DFT results

At the HSE06 level, MgSnAsP (I212121) shows a calculated least direct gap of 1.72 eV. According to r²SCAN, Mg$_{2}$AlF$_{7}$ (No. 2) has a calculated least direct gap of 8.14 eV. At the HSE06 level, GeNbCl$_{6}$F$_{2}$ (No. 12) shows a calculated least direct gap of 3.17 eV. At the HSE06 level, MgGeAs$_{2}$ (No. 33) shows a calculated least direct gap of 1.59 eV, a density of 4.13 g/cm³ and an energy above competing phases of 11 meV/atom. According to r²SCAN+U, KNbWO6 (F-43m) has a calculated least direct gap of 1.55 eV and a calculated band gap with spin-orbit coupling of 1.42 eV. At the r²SCAN level, GaP$_{3}$N$_{6}$ (No. 2) shows a calculated least direct gap of 4.63 eV. According to HSE06, ZnGa$_{2}$SiN$_{4}$ (No. 121) has a calculated least direct gap of 3.99 eV. According to HSE06, Ga$_{2}$Te$_{5}$ (No. 87) has a calculated least direct gap of 1.56 eV and a calculated band gap with spin-orbit coupling of 1.44 eV. As measured, Ga2Te5 (I4/m) has a smallest direct gap of 1.36 eV (film, optical absorption corrected for scattering). At the r²SCANh level, β-SrCN$_{2}$ (No. 166) shows a calculated least direct gap of 5.18 eV, a calculated band gap with spin-orbit coupling of 4.20 eV, a density of 3.09 g/cm³ and an energy above competing phases of -418 meV/atom. At the HSE06+D3 level, CuHgTeBr (No. 51) shows a calculated least direct gap of 1.97 eV, a calculated band gap with spin-orbit coupling of 1.99 eV, a density of 7.01 g/cm³ and an energy above competing phases of 43 meV/atom. According to HSE06, BiO2 (C2/c) has a calculated least direct gap of 2.40 eV and a calculated band gap with spin-orbit coupling of 2.33 eV. Experiment gives it a band gap of 2.0 eV (powder) and an optical gap of 2.0 eV (at an unstated temperature). At the HSE06 level, Ca$_{4}$Pb$_{6}$Si$_{6}$O$_{21}$Cl$_{2}$ (No. 176) shows a calculated least direct gap of 4.52 eV.